DFT results

Task: estimate the r²SCAN result for Be3As2 (I-42d).
Answer: formation energy -0.2 eV/atom

Q: What does r²SCAN give for Mn2GeO4 (Fd-3m)?
A: The formation energy is -1.9 eV/atom.

Q: What does r2SCAN+U give for NaGdTiO4 (Pnma)?
A: The formation energy is -3.2 eV/atom.

Q: What does r²SCAN give for Ca11La7Os2 (Amm2)?
A: The formation energy is -0.1 eV/atom.

Task: estimate the r2SCAN+U result for Cs2NaMnBr6 (C2/m).
Answer: formation energy -1.6 eV/atom

Task: estimate the r²SCAN result for NaTl2 (P6/mmm).
Answer: formation energy -0.1 eV/atom

Task: estimate the r²SCAN result for Ba(N3)2 (I422).
Answer: formation energy -0.2 eV/atom
Measurements on Ba(N3)2 (P21/m) find a formation enthalpy of -22 kJ/mol.

Q: What does HSE give for Cs2TeF6 (#159)?
A: The formation energy is -2.5 eV/atom.

Q: What does GGA-PBEsol give for Li4SnS4 (I222)?
A: The formation energy is -1.1 eV/atom.

Task: estimate the r²SCAN result for manganese tribromide (MnBr3) (#12).
Answer: formation energy -1.0 eV/atom

Task: estimate the r2SCAN+U result for MnNbO3 (P-1).
Answer: formation energy -2.5 eV/atom

Task: estimate the r²SCAN result for BiOsTcO6 (#163).
Answer: formation energy -1.3 eV/atom

Q: What does r²SCAN give for LiFeF4 (#148)?
A: The formation energy is -2.8 eV/atom.

Q: What does r2SCANh give for CuAl2NbN4 (#82)?
A: The formation energy is -1.1 eV/atom.

Task: estimate the GGA-PBE result for LuIr7 (Fm-3m).
Answer: formation energy -0.3 eV/atom

Task: estimate the r2SCAN+D3 result for LaSeCl (Pnma).
Answer: formation energy -2.6 eV/atom

Q: What does r2SCAN+U give for BaCo2(PO4)2 (#148)?
A: The formation energy is -2.5 eV/atom.

Q: What does r²SCAN give for Fe3Co3SiP2 (#189)?
A: The formation energy is -0.4 eV/atom.

Task: estimate the r²SCAN result for Ca5Ti3F16 (#22).
Answer: formation energy -3.8 eV/atom

Q: What does r²SCAN give for spinel Y2CdS4 (Fd-3m)?
A: The formation energy is -2.0 eV/atom.

Q: What does r2SCAN+rVV10 give for ullmannite-type IrSbSe (#198)?
A: The formation energy is -0.6 eV/atom.

Task: estimate the GGA-PBE result for Sr2MnPtO6 (I4/m).
Answer: formation energy -1.8 eV/atom

Task: estimate the r²SCAN result for Na10Mn13P12 (#25).
Answer: formation energy -0.7 eV/atom

Task: estimate the r2SCAN+rVV10 result for potassium acid sulfate (KHSO4) (#4).
Answer: formation energy -1.7 eV/atom
When KHSO4 (Pbca) is measured, the formation enthalpy is -1158 kJ/mol (298.15 K).

Task: estimate the r²SCAN result for Ca(BrO3)2 (#43).
Answer: formation energy -0.7 eV/atom
When Ca(BrO3)2 (phase not stated) is measured, the formation enthalpy is -163.9 kcal/mol (298 K).

Q: What does r2SCAN+rVV10 give for rhombohedral dichromium trisulfide (#148)?
A: The formation energy is -1.1 eV/atom.
In experiments on Cr2S3 (phase not stated), the formation enthalpy is -110 kcal/mol (298 K).

Q: What does r2SCAN+rVV10 give for KNaPb2Se3 (#9)?
A: The formation energy is -0.9 eV/atom.

Q: What does r²SCAN give for BaPbSiO3(SeO3) (#8)?
A: The formation energy is -2.2 eV/atom.

Task: estimate the HSE result for NaCu3S2 (P-3m1).
Answer: formation energy -0.5 eV/atom

Task: estimate the r²SCAN result for rock-salt sodium bromide (#225).
Answer: formation energy -1.8 eV/atom
Measurements on NaBr (Fm-3m) find a formation enthalpy of -361 kJ/mol (compiled standard enthalpy).

Task: estimate the r2SCAN+U result for Sr2NiSbO6 (#87).
Answer: formation energy -2.2 eV/atom

Task: estimate the r²SCAN result for BaLaAlO4 (#123).
Answer: formation energy -3.3 eV/atom